Simulation summary

Task: estimate the DD-RSH-CAM result for Ga_In (site 1 of 3) in In3ScS6 (R3) (1 in every 12 substituted).
Answer: computed widest DOS gap near the Fermi level EF 2.485 eV and computed energy gap between occupied and unoccupied states 2.485 eV

Q: What does DD-r2SCANH give for As substituting for Bi in Ba2BiTaO6 (C2/m) (1 in 4)?
A: The computed widest DOS gap near the Fermi level EF is 4.681 eV and the computed energy gap between occupied and unoccupied states is 4.681 eV.
As measured, Ba2BiTaO6 (R-3) has a band gap of 3.2 eV (film, 40 nm, optical absorption).

Q: What does DFT-r2SCAN give for Ta15Pb2O32 (R-3) (remark: doubtful: two programs disagree under PBEsol)?
A: The c-axis length is 35.57 Å.

Q: What does MACE-MPA-0+D3(BJ) (machine-learned potential) give for Ga5NPAs3(100) surface (Imm2) (film thickness 7.6 Å)?
A: The surface energy per unit area is 0.73 J m-2.

Q: What does DFT-PBEsol give for Pd_Y^{0} in PdYBC (P4/nmm) (simulation box of 32 atoms)?
A: The DOS near EF (about ±0.4 eV) is 0.245 states/eV per atom.

Q: What does DFT-r2SCAN give for Os2Mo2V3Ta (Pn-3m)?
A: The V/N is 14.5 Å3/atom.

Q: What does WC give for IrRu4 (R-3m)?
A: The DOS near EF (about ±0.2 eV) is 1.003 states/eV per atom.

Task: estimate the DFT-r2SCAN result for V_Se^{0} (5-fold site) in La2CaSe4 (P2/m) (relative to the pure elements, supercell of 28 atoms).
Answer: formation enthalpy 4.99 eV